With HSE06+D3(BJ), we obtain for C12H12Cl4CuN2 [P-1] a theoretical band-gap energy of 2.35 eV.

Calculations on Ta3WB3 [R3m] (+0.75% [0001] uniaxial strain) with MS1 yield a theoretical band-gap energy of 0.00 eV.

Calculations on PtSnSe3 [P1] (ordered Cm structure) with rev-vdW-DF2 yield a theoretical band-gap energy of 0.00 eV.

With r²SCAN+rVV10, we obtain for GeSn4S7Se3 [P3m1] (on the lattice of ZrSn4S7Se3) a theoretical band-gap energy of 0.43 eV.

Calculations on HfMn2As2 [I4/mmm] (+1% biaxial strain in the (110) plane) with r2SCAN yield a theoretical band-gap energy of 0.00 eV.

Calculations on WCl3Br [C2/m] (P = 1.5 GPa) with PBE0 yield a theoretical band-gap energy of 1.69 eV.

Calculations on Ru2PtNiAl4 [P4mm] with WC yield a theoretical band-gap energy of 0.00 eV.

With rVV10, we obtain for C12H8O4S4 [C2221] (biaxial ε_∥ = +2.4%, (001) plane) a theoretical band-gap energy of 1.43 eV.

With GW (G0W0@HSE06), we obtain for Cd6S2SeTe3 [P3m1] a theoretical band-gap energy of 1.25 eV.

With MS-PBEl, we obtain for RbNaAuBr4 [Pmmm] a theoretical band-gap energy of 0.00 eV.

Calculations on C7H8N4Se [P21] with HSE06+D3(BJ) yield a theoretical band-gap energy of 3.19 eV.

Calculations on Ca3NiN3 [Cmcm] with AM05 yield a theoretical band-gap energy of 0.00 eV.

Calculations on BaAl2V2O8 [P-3] (with the lattice vectors of BaAl2Zr2O8) with PBEsol+DMFT yield a theoretical band-gap energy of 0.49 eV.

Calculations on LiScTe2 [Pnnm] with HSE06 yield a theoretical band-gap energy of 1.18 eV.

Calculations on MgMnO3 [Cmcm] with B3LYP (remark: not the ground state) yield a theoretical band-gap energy of 3.08 eV.

With r2SCAN, we obtain for Zr3AlC [Pm-3m] (biaxial ε_∥ = -0.5%, (001) plane) a theoretical band-gap energy of 0.00 eV.

With r2SCAN, we obtain for Al2Ga2BP5 [R3m] (R3m ordering, 14% unlike pairs) a theoretical band-gap energy of 1.03 eV.

With HSE06+D3(BJ), we obtain for C14H12N2O4 [P-1] a theoretical band-gap energy of 4.03 eV.

With HSE06+D3(BJ), we obtain for PdTe2Br6 [P-1] (at 2 GPa) a theoretical band-gap energy of 1.34 eV.

Calculations on CsTlPdSe2 [Imm2] with DD-RSH-CAM+SOC yield a theoretical band-gap energy of 1.20 eV.

Calculations on LiYO2 [P4/nmm] with DD-RSH-CAM yield a theoretical band-gap energy of 4.29 eV.

With PBEsol, we obtain for Ba2SrTlO [P4/mmm] a theoretical band-gap energy of 0.00 eV.

Measurements on Mg2PN3 (Cmc21) find a band gap of 5.0 eV (powder, diffuse reflectance). Calculations on wurtzite-derived Mg2PN3 with mBEEF yield a theoretical band-gap energy of 4.57 eV.

With LDA, we obtain for C6H16Cu2N2O12 [P-1] (P = 1.5 GPa) a theoretical band-gap energy of 0.47 eV.

Calculations on W2Ru7Ni [P3m1] with HSE06 yield a theoretical band-gap energy of 0.00 eV.

With r2SCAN, we obtain for a two-dimensional structure of ordered PbSe0.5Te0.5 a theoretical band-gap energy of 1.23 eV.

With HSE06, we obtain for UVC2 [Pnma] a theoretical band-gap energy of 0.00 eV.

Calculations on Pb5HgS6 [C2/m] (biaxial ε_∥ = -1.6%, (001) plane) with HSE06 yield a theoretical band-gap energy of 1.07 eV.

Calculations on TiNb2Ru4Al [R3m] (R3m ordering, 25% unlike pairs) with PBEsol yield a theoretical band-gap energy of 0.00 eV.

Calculations on KBiF6 [R-3] with N12 yield a theoretical band-gap energy of 3.13 eV.

Calculations on MgSbAlTe4 [I-4] with r2SCAN yield a theoretical band-gap energy of 0.39 eV.

When MoC (NaCl type, Fm-3m) is measured, the band gap is 0 eV (a metal, no gap). Calculations on MoC [F-43m] with HSE06 yield a theoretical band-gap energy of 0.00 eV.